SevenNet-0 (machine-learned potential) gives FePdTe4 (P2/m) a mean atomic volume of 24.6 Å³/atom.
PET-OMat-S (machine-learned potential) gives CsVP2S7 (C2) a mean atomic volume of 27.6 Å³/atom. In experiments on it, the volume is 24.78 Å³/atom (293 K, diffraction).
r2SCAN gives Au7Ag6 (R-3m) a mean atomic volume of 18.6 Å³/atom.
r2SCAN+SOC gives TaNb2W8 (C2/m) a mean atomic volume of 16.4 Å³/atom.
SevenNet-l3i5 (machine-learned potential) predicts that NbRu2Fe (P4/mmm) has a mean atomic volume of 14.5 Å³/atom.
r2SCAN predicts that MnAgAl2 (P4/mmm) has a mean atomic volume of 14.9 Å³/atom.
PBEsol gives Cs2SrPb2Se4 (C2/m) a mean atomic volume of 35.3 Å³/atom.
PBEsol gives IrIn2 (I4/mcm) a mean atomic volume of 19.6 Å³/atom.
PBEsol gives IrRh2Co4Ni (I4/mmm) a mean atomic volume of 11.7 Å³/atom.
SevenNet-l3i5 (machine-learned potential) predicts that Ca5MgTe4S2 (C2/m) has a mean atomic volume of 28.6 Å³/atom.
N12 predicts that YZr2Ni9 (R-3m) has a mean atomic volume of 13.2 Å³/atom.
r2SCAN gives Cs2K3CuBi2 (R3m) a mean atomic volume of 40.7 Å³/atom.
HSE06 gives CaYO2Cl (C2/m) a mean atomic volume of 19.0 Å³/atom.
PBEsol predicts that Cs2MgFeH6 (P-3m1) has a mean atomic volume of 15.9 Å³/atom.
HSE06 predicts that rock-salt mercury polonide has a mean atomic volume of 30.2 Å³/atom. Experimentally, it has a volume of 30.52 Å³/atom (diffraction).
MACE-MPA-0 (machine-learned potential) gives HfRhCuAl (F-43m) a mean atomic volume of 15.4 Å³/atom.